Calculated properties

Crystal; Space group; Functional; Result; experiment
CdFe2O4 spinel ferrite; -; r2SCAN+U; unit-cell parameter a 8.733 Å; a = 8.705 Å (spinel)
beryllium telluride; No. 216; r²SCAN; unit-cell parameter a 5.658 Å; a = 5.627 Å (B3)
sinoite (disilicon dinitride oxide); -; LAK; "unit-cell parameter a 8.871 Å; cell parameter along the b axis 5.502 Å; lattice parameter c 4.864 Å"; a = 8.891, b = 5.478, c = 4.83 Å (diffraction, on the paper's own axes)
Cu2Sc; No. 139; optB86b-vdW; "unit-cell parameter a 3.284 Å; lattice parameter c 8.275 Å"; -
NiYSi3; No. 65; B3LYP; "unit-cell parameter a 3.965 Å; cell parameter along the b axis 21.032 Å; lattice parameter c 4.009 Å"; a = 3.93, b = 21.021, c = 3.96 Å (single crystal, single-crystal X-ray diffraction, on the paper's own axes)
Cr5Si3; I4/mcm; rev-vdW-DF2; "unit-cell parameter a 9.040 Å; lattice parameter c 4.559 Å"; a = 9.19 Å (tI32)
VAgK2S4; No. 70; r2SCAN0; "unit-cell parameter a 5.838 Å; cell parameter along the b axis 13.016 Å; lattice parameter c 22.190 Å"; a = 5.807, b = 12.939, c = 22.296 Å (diffraction, on the paper's own axes)
Rh2Ho; No. 227; revPBE+D3; unit-cell parameter a 7.413 Å; a = 7.426 Å (C15 Cu2Mg type)